Calculated properties

[PW91] elemental sodium (space group No. 229), under 2 GPa pressure: density of states within about 0.2 eV of the Fermi level = 0.415 states/eV per atom, mean Fermi velocity = 11.10 10⁵ m/s, Drude plasma energy (mean over directions) = 6.552 eV, resistivity times mean free path, ρλ (mean over directions) = 12.37 10⁻¹⁶ Ω m²; vs experiment: Na (Im-3m) at ambient pressure: plasma energy 5.91 eV (from optical plasma edge, core polarisation neglected)
[DFT (PBEsol)] TiOs (space group No. 221), using the HfOs cell parameters: density of states within about 0.2 eV of the Fermi level = 0.196 states/eV per atom, mean Fermi velocity = 6.294 10⁵ m/s
[DFT (PBEsol)] B2 LuAu (space group Pm-3m): density of states within about 0.2 eV of the Fermi level = 0.479 states/eV per atom, mean Fermi velocity = 7.145 10⁵ m/s, Drude plasma energy (mean over directions) = 5.902 eV, resistivity times mean free path, ρλ (mean over directions) = 11.39 10⁻¹⁶ Ω m²
[DFT (PBEsol)] SrGa4 (space group No. 139): density of states within about 0.2 eV of the Fermi level = 0.215 states/eV per atom
[optB88-vdW] NbVC2 (space group No. 187): density of states within about 0.2 eV of the Fermi level = 0.610 states/eV per atom, mean Fermi velocity = 4.171 10⁵ m/s
[r2SCAN meta-GGA] LaAlGe (space group I41md), +1.2% biaxial strain in the (001) plane (remark: doubtful): density of states within about 0.2 eV of the Fermi level = 0.224 states/eV per atom
[DFT (PBE)] vanadium(II) selenide (space group No. 194) (remark: not the ground state): density of states within about 0.2 eV of the Fermi level = 0.745 states/eV per atom, spin polarisation near the Fermi level = 51.21 %, largest spin moment on one atom = 2.013 μB
[RPBE] PdTe2 (space group P-3m1), +1.2% biaxial strain in the (0001) plane: density of states within about 0.2 eV of the Fermi level = 0.494 states/eV per atom, mean Fermi velocity = 6.060 10⁵ m/s, energy relative to the unstrained cell = 2.260 meV/atom, mean in-plane stress, positive in tension = 1.228 GPa
[r2SCAN meta-GGA] ScAu2Al (space group No. 225): density of states within about 0.2 eV of the Fermi level = 0.425 states/eV per atom, mean Fermi velocity = 7.369 10⁵ m/s
[DFT (PBE)] B11 ZrAg (space group No. 129): density of states within about 0.2 eV of the Fermi level = 0.575 states/eV per atom, mean Fermi velocity = 4.862 10⁵ m/s
[PBE+SOC] ruthenium monoaluminide (space group No. 187), using the RuCu cell parameters: density of states within about 0.2 eV of the Fermi level = 0.721 states/eV per atom, mean Fermi velocity = 5.400 10⁵ m/s
[optB88-vdW] breithauptite (NiSb) (space group P63/mmc): density of states within about 0.2 eV of the Fermi level = 0.569 states/eV per atom, mean Fermi velocity = 6.288 10⁵ m/s
[vdW-DF] MoAg (space group No. 51), using the MoIr cell parameters: density of states within about 0.2 eV of the Fermi level = 0.725 states/eV per atom, mean Fermi velocity = 4.478 10⁵ m/s
[DFT (PBEsol)] ZrCu (space group No. 129): density of states within about 0.2 eV of the Fermi level = 0.587 states/eV per atom, mean Fermi velocity = 4.965 10⁵ m/s, Drude plasma energy (mean over directions) = 5.068 eV, Drude plasma energy (in the basal plane) = 5.312 eV, Drude plasma energy (along c) = 4.540 eV, resistivity times mean free path, ρλ (mean over directions) = 10.31 10⁻¹⁶ Ω m²
[r2SCAN meta-GGA] α-Ti (space group P63/mmc), at 3 GPa: density of states within about 0.2 eV of the Fermi level = 0.880 states/eV per atom, Drude plasma energy (mean over directions) = 3.983 eV, Drude plasma energy (in the basal plane) = 3.915 eV, Drude plasma energy (along c) = 4.116 eV, resistivity times mean free path, ρλ (mean over directions) = 11.89 10⁻¹⁶ Ω m², resistivity times mean free path, ρλ (in the basal plane) = 12.92 10⁻¹⁶ Ω m²; vs experiment: Ti (P63/mmc) at ambient pressure: plasma energy 2.52 eV (Drude fit by eye to infrared optical constants)
[DFT (PBEsol)] AuCu3-type YSn3 (remark: doubtful): density of states within about 0.2 eV of the Fermi level = 0.485 states/eV per atom